Computed values

With DFT (LDA), we obtain for Ba8O7 (Fm-3m, no. 225) a calculated E_gap of 0.00 eV.
Calculations on BeB2CN4 (I-42m) with hybrid DFT (HSE06) yield a calculated E_gap of 5.58 eV.
Calculations on RbNbTe2 (P63/mmc, no. 194) with hybrid DFT (HSE06) yield a calculated E_gap of 1.01 eV.
Calculations on Te4I (R-3m) with rev-vdW-DF2 yield a calculated E_gap of 0.00 eV.
Calculations on BaBOF3 (P21/c) with rev-vdW-DF2 yield a calculated E_gap of 7.15 eV.
With DD-RSH-CAM with spin-orbit coupling, we obtain for TlAlO2 (R32, no. 155) a calculated E_gap of 3.65 eV.
With hybrid DFT (HSE06), we obtain for BaY2ReIrH12 (R3m, no. 160) a calculated E_gap of 1.93 eV.
With DFT (r2SCAN), we obtain for MgO (P63/mmc) a calculated E_gap of 5.38 eV. Experimentally, MgO (rock-salt, Fm-3m) has a band gap of 8.0 eV (approximate value).
Calculations on wurtzite mercury sulfide with hybrid DFT (HSE06) yield a calculated E_gap of 0.46 eV. In the lab, HgS (hexagonal, P3121) shows a band gap of 2.0 eV (300 K).
Calculations on B22P3S4 (P-3m1) with hybrid DFT (HSE06) yield a calculated E_gap of 2.02 eV.
Calculations on AlPSe4 (I-4, no. 82) with DFT (r2SCAN) yield a calculated E_gap of 1.69 eV.
Calculations on ordered MgTe0.5S0.5 (I-42d, no. 122) with G0W0 with spin-orbit coupling yield a calculated E_gap of 4.17 eV.
With hybrid DFT (HSE06), we obtain for NaBe6Al4SbO15 (R3m) a calculated E_gap of 5.97 eV.
Calculations on ordered In0.25Al0.75P (I-42m, no. 121) with hybrid DFT (HSE06) yield a calculated E_gap of 2.37 eV.
With r2SCANh, we obtain for rhombohedral KNbO3 (R3m) a calculated E_gap of 3.59 eV.
Calculations on Li4TaNb3O12 (R3, no. 146) with hybrid DFT (HSE06) yield a calculated E_gap of 5.04 eV. In experiments on LiNb0.75Ta0.25O3 (alloy, R3c), the band gap is 4.1 eV (diffuse reflectance).
Calculations on lutetium oxide (Lu2O3) (Immm, no. 71) with PBE0 yield a calculated E_gap of 4.73 eV. Experimentally, Lu2O3 (Ia-3) has a band gap of 5.5 eV (optical edge).
Calculations on Ta3Ge (P42/n, no. 86) with DFT-PBEsol yield a calculated E_gap of 0.00 eV. As measured, Ta3Ge (A15 (Cr3Si type), Pm-3n) has a band gap of 0 eV (a metal, no gap).
Calculations on BiSb3O6 (P21, no. 4) with hybrid DFT (HSE06) yield a calculated E_gap of 2.91 eV.
With hybrid DFT (HSE06), we obtain for TiWO5 (Amm2, no. 38) (spin-restricted) a calculated E_gap of 0.75 eV.
Calculations on Ga4SiO8 (C2/m, no. 12) with DD-r2SCANH with spin-orbit coupling yield a calculated E_gap of 6.15 eV.
Calculations on ordered Ge0.2Si0.8C (I-4, no. 82) with hybrid DFT (HSE06) yield a calculated E_gap of 2.32 eV.
Calculations on rhombohedral silver bismuth selenide with hybrid DFT (HSE06) yield a calculated E_gap of 0.75 eV. In the lab, AgBiSe2 (P-3m1) shows a band gap of 0.6 eV (at an unstated temperature).
Calculations on CsLiBe2I3Br3 (P1, no. 1) with r2SCAN+rVV10 yield a calculated E_gap of 4.85 eV.
With hybrid DFT (HSE06), we obtain for SnWMo2O8 (P-1, no. 2) a calculated E_gap of 0.26 eV.
Calculations on Cd2SnSiP4 (I-4, no. 82) with r2SCANh yield a calculated E_gap of 2.11 eV.
With hybrid DFT (HSE06), we obtain for AlTaO4 (P2/c) a calculated E_gap of 5.36 eV.
Calculations on NiSb2O4 (P42/mbc) with r2SCAN+U yield a calculated E_gap of 2.44 eV.
With hybrid DFT (HSE06), we obtain for AgScTe2 (P-421m, no. 113) a calculated E_gap of 1.02 eV.
With DD-r2SCANH with spin-orbit coupling, we obtain for ordered Hf0.875Ti0.125O2 (P1, no. 1) a calculated E_gap of 5.35 eV.
With DD-r2SCANH with spin-orbit coupling, we obtain for BeAlAsTe (R3m, no. 160) a calculated E_gap of 2.43 eV.
Calculations on akimotoite (magnesium metasilicate) with DFT (r2SCAN) yield a calculated E_gap of 7.10 eV. In experiments on MgSiO3 (enstatite, Pbca), the band gap is 8.8 eV (300 K, normal-incidence specular reflectance).